Benchmark for CaAgAs (P-62m)

### Lattice constant c
| source | value | notes |
|---|---|---|
| DFT (PBE) | 4.303 Å | calculated |
| DFT (PBEsol) | 4.248 Å | calculated |
| r2SCAN meta-GGA | 4.286 Å | calculated |
| expt. | 4.27 Å | hexagonal P-62m, powder XRD |

### Volume
| source | value | notes |
|---|---|---|
| r2SCAN+rVV10 | 21.05 Å³/atom | calculated |
| PET-OMAD-S (machine-learned potential) | 20.63 Å³/atom | calculated |
| PBE+D3(BJ) | 20.86 Å³/atom | calculated |
| RPBE | 22.93 Å³/atom | calculated |
| DFT-LDA | 20.02 Å³/atom | calculated |
| SCAN | 21.11 Å³/atom | calculated |
| r2SCAN meta-GGA | 21.38 Å³/atom | calculated |
| MS-PBEl | 21.67 Å³/atom | calculated |
| AM05 | 20.67 Å³/atom | calculated |
| revTPSS | 21.06 Å³/atom | calculated |
| DFT (PBEsol) | 20.64 Å³/atom | calculated |
| HSE06 hybrid DFT | 21.6 Å³/atom | calculated |
| DFT (PBE) | 21.78 Å³/atom | calculated |
| SevenNet-0 (machine-learned potential) | 21.95 Å³/atom | calculated |
| expt. | 21.32 Å³/atom | diffraction |

### Lattice constant a
| source | value | notes |
|---|---|---|
| r2SCAN meta-GGA | 7.208 Å | calculated |
| DFT (PBE) | 7.252 Å | calculated |
| DFT (PBEsol) | 7.104 Å | calculated |
| expt. | 7.204 Å | diffraction |
| expt. | 7.213 Å | hexagonal ordered-Fe2P type, 300 K, powder XRD |

### Debye temperature
| source | value | notes |
|---|---|---|
| SevenNet-0 (machine-learned potential) | 230.9 K | calculated |
| SevenNet-l3i5 (machine-learned potential) | 261.6 K | calculated |
| DFT (PBEsol) | 320.6 K | calculated |
| r2SCAN meta-GGA | 315.5 K | calculated |
| expt. | 278 K | single crystal, calorimetric, low-temperature Cp/T fit with T^3 and T^5 terms |